Comparing methods with experiment: volume

C8H10N8O2 (P21/c): measured: 9.57 Å³/atom (173 K, diffraction) | calculated: r2SCAN+rVV10 9.05 Å³/atom
3R-CuInO2: measured: 13.60 Å³/atom (diffraction) | calculated: DFT-PBEsol 13.65 Å³/atom; DFT (LDA) 13.28 Å³/atom; hybrid DFT (HSE06) 13.71 Å³/atom; r2SCAN0 13.43 Å³/atom; DFT (r2SCAN) 13.67 Å³/atom
B2 YbIr: measured: 18.73 Å³/atom (diffraction) | calculated: DFT-PBE 19.39 Å³/atom; DFT-PBEsol 18.39 Å³/atom; N12 17.77 Å³/atom; PET-OMat-S (machine-learned potential) 19.15 Å³/atom; DFT (r2SCAN) 18.91 Å³/atom
Sr3Ge2As4 (P21/c): measured: 27.21 Å³/atom (diffraction) | calculated: r2SCAN+rVV10 27.15 Å³/atom; PET-MAD-S 1.6 (machine-learned potential) 27.6 Å³/atom; DFT-PBEsol 26.87 Å³/atom
zircon (ZrSiO4): measured: 10.94 Å³/atom (diffraction); 10.86 Å³/atom (diffraction) | calculated: DFT-PBEsol 10.92 Å³/atom; MS1 11.04 Å³/atom; PBE0 10.88 Å³/atom; DFT-PBE 11.2 Å³/atom; DFT (LDA) 10.67 Å³/atom
K2AgIn3Se6 (C2/c): measured: 29.69 Å³/atom (293 K, diffraction) | calculated: PBE0 31.02 Å³/atom; DFT (LDA) 28.34 Å³/atom; hybrid DFT (HSE06) 31.11 Å³/atom; DFT (r2SCAN) 30.64 Å³/atom; DFT-PBE 31.82 Å³/atom
C3H5NO3 (P21/c): measured: 9.04 Å³/atom (105 K, diffraction) | calculated: r2SCAN+rVV10 8.45 Å³/atom
Na5In2Te6 (Cmc21): measured: 31.40 Å³/atom (diffraction) | calculated: r2SCAN+rVV10 30.9 Å³/atom
monoclinic NaMnO2: measured: 10.70 Å³/atom (diffraction) | calculated: hybrid DFT (HSE06) 10.8 Å³/atom; DFT (r2SCAN) 10.73 Å³/atom; DFT-PBE 10.8 Å³/atom; PBE0 10.8 Å³/atom; DFT-PBEsol 10.72 Å³/atom
CH7ClCuN2O6 (Pnma): measured: 10.00 Å³/atom (150 K, diffraction) | calculated: r2SCAN+rVV10 9.52 Å³/atom; r2SCAN+U+rVV10 9.53 Å³/atom
LiCoF4 (P21/c): measured: 10.65 Å³/atom (diffraction); 10.61 Å³/atom (diffraction) | calculated: DFT-PBE 11.17 Å³/atom; DFT (r2SCAN) 10.63 Å³/atom; r2SCAN+rVV10 10.45 Å³/atom; SevenNet-l3i5 (machine-learned potential) 11.33 Å³/atom; r2SCAN+U 10.65 Å³/atom
Cs2GeO3 (P21/c): measured: 22.51 Å³/atom (diffraction) | calculated: DFT (r2SCAN) 22.94 Å³/atom
α-NdB3O6: measured: 10.36 Å³/atom (diffraction); 10.18 Å³/atom (diffraction) | calculated: DFT-PBEsol 9.994 Å³/atom; MACE-MPA-0 (machine-learned potential) 10.46 Å³/atom; DFT (r2SCAN) 10.16 Å³/atom
C3H10NI (P21/m): measured: 10.52 Å³/atom (93 K, diffraction) | calculated: r2SCAN+rVV10 10.02 Å³/atom
La3TiBi5 (P63/mcm): measured: 29.26 Å³/atom (293 K, diffraction) | calculated: r2SCAN+rVV10 29.52 Å³/atom; DFT (r2SCAN) 30.08 Å³/atom; DFT-PBEsol 28.65 Å³/atom; PET-OMat-S (machine-learned potential) 30.22 Å³/atom; DFT-PBE 30.23 Å³/atom
LaB4 (P4/mbm): measured: 11.21 Å³/atom (diffraction) | calculated: PBE0 11.09 Å³/atom; hybrid DFT (HSE06) 11.07 Å³/atom; DFT-PBEsol 10.96 Å³/atom; DFT (LDA) 10.73 Å³/atom; DFT (r2SCAN) 11.23 Å³/atom